{"compound": "hexagonal Pd₂Sn₃ intermetallic", "space_group": "#194", "method": "DFT (r2SCAN)", "magnetization M [μ_B/atom]": 0.0}
{"compound": "orthorhombic copper selenide (Cu₂₇Se₁₆)", "space_group": "#25", "system": "(0 1 1)-oriented surface", "method": "DFT (r2SCAN)", "remark": "perhaps lowered by a distortion", "surface energy [J/m²]": 0.4}
{"compound": "trigonal SRO", "space_group": "#150", "method": "DFT (r2SCAN)", "K0 [GPa]": 98, "experiment": "SrRuO3 (orthorhombic perovskite, Pnma): bulk modulus 192 GPa (powder, 300 K, high-pressure XRD equation of state)"}
{"compound": "monoclinic copper(I) perrhenate", "space_group": "#13", "method": "r2SCAN+U+rVV10", "K0 [GPa]": 104, "experiment": "CuReO4 (I41cd): bulk modulus 26 GPa (295 K, synchrotron X-ray diffraction in a diamond anvil cell with helium)"}
{"compound": "monoclinic AgCuSb₂S₄", "space_group": "#11", "method": "r2SCAN+D4", "crystal density [g/cc]": 5.13, "formation energy with respect to competing phases [meV per atom]": 14}
{"compound": "bixbyite titanium(III) oxide", "method": "r2SCAN+U", "K0 [GPa]": 198, "experiment": "Ti2O3 (α-Al2O3 type, R-3c): bulk modulus 207.63 GPa (296 K, adiabatic, Hill average of single-crystal constants, ultrasonic pulse)"}
{"compound": "monoclinic Hf₃SiS₈", "space_group": "#12", "method": "an optimally tuned hybrid (PBE-based)", "tuned fraction of short-range exact exchange [%]": 31.9, "⟨r²⟩ − ⟨r⟩² of the Wannier function used for tuning [Å²]": 2.16}
{"compound": "orthorhombic nickel ruthenium phosphide (NiRuP₂)", "space_group": "#31", "method": "DFT (r2SCAN)", "formation energy from the elements [eV/atom]": -0.5}